Computed values

| Crystal | Symmetry | Case | Theory | Remark | Result | experiment |
|---|---|---|---|---|---|---|
| tetragonal W3Al2 | P4/mbm, #127 | constrained to the Ta3Al2 lattice | r2SCAN | - | density of states N(E) averaged over approximately EF ± 0.2 eV 0.705 states/eV per atom | - |
| trigonal BaSrAl4O8 | P-31m, #162 | - | PBEsol | - | compression modulus 103 GPa | - |
| rhombohedral MgHf2C | R3m, #160 | - | r2SCAN | - | ρ(300 K) 25 micro-ohm cm | - |
| tetragonal SrPtAgGe2 | I-4m2, #119 | - | r2SCAN | - | compression modulus 84 GPa | - |
| trigonal CaScAu2Pb2 | P-3m1, #164 | - | PBEsol | doubtful: it relaxed to a cell whose proportions differ from the given one's by over 8%; without LO-TO splitting | maximum zone-center phonon frequency (no LO-TO splitting) 204 cm⁻¹ | - |
| GaSb | - | under biaxial strain of +1.2% in the (111) plane | HSE06 | - | computed band gap 0.5 eV | unstrained GaSb (zincblende, F-43m): band gap 0.81 eV (4 K) |
| orthorhombic MoVB4 | Immm, #71 | - | r2SCAN | - | average volume per atom 8 Å³ per atom | - |
| Sc2Se3 | Immm | -0.5% uniaxial strain along [010] | PET-OMat-S (machine-learned potential) | - | average volume per atom 25 Å³ per atom | - |